First-principles data

| formula | symmetry | case | theory | result | lab value |
|---|---|---|---|---|---|
| ordered HfS1.5Se0.5 | #156 | - | PBE+D3(BJ) | unit-cell edge length a 3.633 Å; lattice constant c 11.70 Å; ρ 6.605 g/cc; average nearest-neighbor distance ⟨dNN⟩ 2.562 Å | - |
| MnZn3Cr8O16 | #21 | - | PBE+U | unit-cell edge length a 8.471 Å; unit-cell parameter b 8.518 Å; lattice constant c 8.523 Å | - |
| In6Se7 | #11 | at 1 GPa | DFT (PBEsol) | unit-cell edge length a 9.328 Å; unit-cell parameter b 4.037 Å; lattice constant c 17.28 Å; ρ 6.450 g/cc; average nearest-neighbor distance ⟨dNN⟩ 2.708 Å; smallest first-neighbour distance of selenium 2.645 Å | In6Se7 (P21/m): a = 9.433 Å (on the paper's own axes) |
| monoclinic NaOH | P21/m | +3% uniaxial strain along [010] | DFT (PBEsol) | unit-cell edge length a 3.394 Å; unit-cell parameter b 3.481 Å; lattice constant c 5.653 Å; ρ 2.078 g/cc; average nearest-neighbor distance ⟨dNN⟩ 1.423 Å; smallest first-neighbour distance of sodium 2.303 Å | unstrained NaOH (Cmcm): density 2.03 g/cm³ |